Calculated properties

| Formula | Symmetry | Case | measured | Functional | Remark | ω_max(Γ) [cm^-1] |
|---|---|---|---|---|---|---|
| TaPt intermetallic | Pmma | uniaxial strain ε = -2% along [001] | - | EAM (force field) | doubtful: it relaxed to a cell whose proportions differ from the given one's by over 8%; without LO-TO splitting | 157 |
| MgCdZn2Te4 | Amm2 | - | - | MACE-MPA-0 (machine-learned potential) | without LO-TO splitting | 246 |
| GaIn4As3Sb2 | R3m | - | - | r2SCAN | without LO-TO splitting | 246 |
| Zr7Cr intermetallic | Cmmm | - | - | SevenNet-0 (machine-learned potential) | without LO-TO splitting | 140 |
| CaFeRuGe2 (calcium iron ruthenium germanide) | I-4m2 | - | - | HISS | without LO-TO splitting | 263 |
| La3As2Se | Immm | keeping the La3As2S lattice | - | PBEsol | without LO-TO splitting | 182 |
| CsZnBiF6 (cesium zinc bismuth fluoride) | P312 | - | - | HISS | without LO-TO splitting | 450 |
| Li4Cl3Br | Pm-3m | - | - | r2SCAN | without LO-TO splitting | 292 |
| In2GaAlSb4 (indium gallium aluminum antimonide) | P3m1 | - | - | r2SCAN | without LO-TO splitting | 314 |
| scheelite ZrGeO4 | - | - | highest zone-centre phonon = 802 cm⁻¹ (powder, Raman spectroscopy) | LDA | without LO-TO splitting | 777 |
| BaPdZn2Si (barium palladium zinc silicide) | I4mm | strained +1.5% in shear between [110] and [001] | - | SevenNet-l3i5 (machine-learned potential) | without LO-TO splitting | 227 |
| V4GaC2As | P-6m2 | - | - | PBEsol | without LO-TO splitting | 693 |